Computed values

- Br1 Cl3 Sn1 (space group Pmn2_1), 1 GPa: r²SCAN+D3(BJ) volume 29.4 Å³ per atom
- Ca1 Mo1 O3 (space group I4/mcm): DFT-r2SCAN volume 11.9 Å³ per atom [experiment: Ca1 Mo1 O3 (Pnma): volume = 11.84 Å³/atom (diffraction)]
- Cu2ZnGaTe4 (space group C2): DFT-r2SCAN volume 26.9 Å³ per atom
- Kr (krypton) (space group Im-3m), 3 GPa: r²SCAN+rVV10 volume 33.5 Å³ per atom
- Cs1 Fe1 Sb1 (space group P4/nmm): DFT (LDA) (remark: doubtful: it relaxed to a cell whose proportions differ from the given one's by over 8%) volume 31.9 Å³ per atom
- ScTiPd6 (space group P4/mmm): OFR2 volume 15.0 Å³ per atom
- Cl4 Pb1 Rb2 (space group C2/m): PET-OMat-S (machine-learned potential) (remark: doubtful: it relaxed to a cell whose proportions differ from the given one's by over 8%) volume 35.3 Å³ per atom
- C3 I1 N1 (space group P2_1/m): r²SCAN+D3(BJ) volume 20.9 Å³ per atom
- Sc5CoGa4 (space group P4/mmm), -2% biaxial strain in the (001) plane: DFT-PBEsol volume 17.3 Å³ per atom
- Au1 Cr2 Se4 (space group Fd-3m): r²SCAN+rVV10 volume 21.1 Å³ per atom
- Cd1 Pb2 Sn1 Te4 (space group Imma), ordered Imma structure with 62% unlike-atom pairs: DFT-r2SCAN volume 32.5 Å³ per atom
- Ti2Mo5Co (space group Pmmm): PET-OMat-S (machine-learned potential) volume 15.2 Å³ per atom
- Al1 Ni1 Pd1 Zr1 (space group P-6m2): DFT-PBEsol volume 15.6 Å³ per atom
- S1 Se3 Sn1 Zr1 (space group Cm): r²SCAN+D3(BJ) volume 25.5 Å³ per atom
- TaTi3P2 (space group I4mm): DFT-r2SCAN volume 14.8 Å³ per atom
- Al2 As1 Ga3 P4 (space group R3m), (0001)-plane biaxial strain: +1.5%: DFT-HSE06 volume 21.4 Å³ per atom